Computed values

## CuGa (space group Pnma), (011) surface, slab: large
r²SCAN results
Ead of H using r²SCAN: -0.05 eV
*CO adsorption energy ΔE from r2SCAN: -0.80 eV
atomic hydrogen adsorption energy minus CO adsorption energy from the r²SCAN meta-GGA: 0.75 eV

## CsMgBi (space group P63/mmc)
HSE06 with spin-orbit coupling results
calculated band gap Eg: 0.00 eV

## BaCaFNOSr (space group Pnma)
HSE results
heat of formation: -2.16 eV atom⁻¹

## gallium chloride (GaCl₃) (space group P2₁/c)
r²SCAN results
electron DOS mass: 0.66 m₀
DOS effective mass md* for holes: 13.21 m₀
smallest splitting between the lowest and next conduction bands near the conduction band minimum: 0.44 eV
effective electron mass mn* in the direction of lowest mass: 0.67 m₀
heaviest principal electron mass: 0.72 m₀
absolute CBM offset between spin channels: 0.00 eV

## Ge₅Ir₈Li₃ (space group Pm-3m)
GGA-PBEsol results
bulk modulus B0: 230 GPa

## Pt₅SeY₃ (space group Pmmn)
r²SCAN results
ρ_calc: 12.39 g cm⁻³
decomposition energy (negative if stable): 149 meV per atom
cohesion energy: 6.04 eV atom⁻¹
density of states at the Fermi energy: 0.32 per eV per atom

## Al4SiC4 (space group I-42m)
HSE06 with spin-orbit coupling results
calculated band gap Eg: 2.09 eV
experiment: Al4SiC4 (hexagonal wurtzite-type Al4SiC4, P63mc): band gap = 2.5 eV (phase modulated spectroscopic ellipsometry)

## NbGaSi (space group Fdd2)
r²SCAN results
heat of formation: -0.39 eV atom⁻¹